DFT results

Task: estimate the DFT (LDA) result for BaSrTi2O6 in Fm-3m.
Answer: theoretical lowest direct bandgap 1.702 eV
In experiments on BaSrTi2O6 (alloy, Pm-3m), the smallest direct gap is 3.96 eV (film, optical transmittance).

Q: What does DFT (PBEsol) give for cubic ZnS (under biaxial strain of +1.5% in the (110) plane, other dimensions fixed)?
A: The theoretical lowest direct bandgap is 1.906 eV.
Experimentally, unstrained ZnS (β, F-43m) has a band gap of 3.54 eV (300 K).

Q: What does hybrid DFT (HSE06) give for CuAu-ordered Ga2SbAs in P-4m2?
A: The theoretical lowest direct bandgap is 0.687 eV.
Experimentally, GaAs0.5Sb0.5 (alloy, F-43m) has a band gap of 0.81 eV.

Task: estimate the GW (G0W0 from PBE) result for GeS in R3m.
Answer: theoretical lowest direct bandgap 0.591 eV
Experiment gives GeS (Pnma) a smallest direct gap of 1.7 eV (single crystal, 20 K, photoreflectance).

Q: What does r2SCANh give for Sn3N4 in Fd-3m, no. 227 (at a pressure of 20 GPa)?
A: The theoretical lowest direct bandgap is 2.635 eV.
When Sn3N4 (Fd-3m) at ambient pressure is measured, the band gap is 1.6 eV (powder, soft X-ray absorption and emission spectroscopy).

Q: What does DFT (r2SCAN) give for thortveitite-type Ca2As2O7 in C2/m, no. 12?
A: The theoretical lowest direct bandgap is 4.145 eV.

Task: estimate the r2SCANh result for GeSi2O6 in C2, no. 5 (constrained to the TiSi2O6 lattice).
Answer: theoretical lowest direct bandgap 6.253 eV

Q: What does hybrid DFT (HSE06) give for Mo4S3Se3Te2 in Pm, no. 6?
A: The theoretical lowest direct bandgap is 1.475 eV.

Q: What does HSE06@PBE give for GeSi2 in P-3m1 (+2.4% uniaxial strain along [1-100])?
A: The theoretical lowest direct bandgap is 1.599 eV.

Task: estimate the GW (G0W0 from PBE) result for BaSrHfTiO6 in Pmmm, no. 47 (-3% [001] uniaxial strain).
Answer: theoretical lowest direct bandgap 3.877 eV

Q: What does PBEsol+SOC give for vacancy-ordered double perovskite Cs2TeBr6?
A: The theoretical lowest direct bandgap is 2.063 eV.

Task: estimate the MS2 result for BiSbSeTe2 in R3m, no. 160 (remark: doubtful: the gap is so narrow that the bands may be crossed or inverted).
Answer: theoretical lowest direct bandgap 0.134 eV